Simulation summary

With DFT-HSE06, we obtain for substitutional Bi on the Sb site (Bi_Sb) in rhombohedral Ba3SbO6 (R-3, rhombohedral) (substituted fraction x = 1/4) an average DOS within approximately ±0.4 eV of the Fermi level of 0.559 states/eV per atom. Calculations on Ni substituting for Ga in SrGaSi (P-6m2) (1 in 8) with DFT-HSE06 yield a substitution energy E_sub of -0.52 eV. With MS-B86bl, we obtain for substitutional In on the Sn site (In_Sn) (site 2 of 2) in monoclinic Pb3Sn3Se2Te4 (C2/m, monoclinic) (16.7% In-doped) a calculated gap between the highest occupied and lowest unoccupied levels of 0.000 eV. Experimentally, Cu3Nb2O8 (P-1) has a band gap of 2.5 eV (film, 145 nm, 295 K, UV-vis absorption edge). Calculations on the triclinic Cu3Nb2O8(010) surface (P-1, triclinic) (slab thickness = 9.6 Å) with DFT-PBEsol (remark: not the ground state; doubtful: so small a gap may close between the k-points) yield a calculated band-gap energy of 0.03 eV. Calculations on the (11-20) surface of Hf2GaN (R-3m) (7.9 Å film) with PET-MAD-S 1.6 (machine-learned potential) yield an E_surf of 2.16 J/m². Calculations on the orthorhombic ScSbTe3(010) surface (Pnma, orthorhombic) (slab thickness = 6.3 Å) with DFT-PBEsol yield a conduction band minimum below the vacuum level of 4.63 eV. With BEEF-vdW, we obtain for cubic TiRuFeAl (F-43m, cubic) (remark: doubtful: it includes the strain energy of another functional's geometry) an enthalpy of formation of -0.57 eV/atom. With DFT-HSE06, we obtain for the orthorhombic V3C2(010) surface (Cmcm, orthorhombic) (slab thickness = 4.6 Å) (remark: doubtful: it includes the strain energy of another functional's geometry) an E_surf of 3.94 J/m². With DFT-r2SCAN, we obtain for the (0001) surface of Pt2AgTe3 (P-3m1) (5.2 Å film) a mean nearest-neighbour distance of 2.661 Å, a separation of the film's two opposite outermost atomic planes of 2.880 Å and a minimum interatomic distance of 2.647 Å. With DFT-HSE06, we obtain for rhombohedral LiTbSe2 (R-3m, rhombohedral) a net magnetic moment μ of 1.50 μB/atom. With DFT-PBEsol, we obtain for substitutional Cr on the Sn site (Cr_Sn) in perovskite BaSnO3 (substituted fraction x = 1/8) a net magnetic moment of the simulation cell (spin only) of 2 Bohr magnetons and a maximum spin magnetic moment on a single atom of 1.762 Bohr magnetons. Calculations on TiIrP (P-62m) with PET-OMat-S (machine-learned potential) yield a single-crystal elastic constant C44 of 57.53 GPa, a Poisson's ratio νH in the Hill approximation of 0.330, a longitudinal sound velocity vl (polycrystalline) of 5.535 km s⁻¹, an isotropic aggregate VS of 2.787 km s⁻¹ and a Debye characteristic temperature from elastic data of 384.7 K.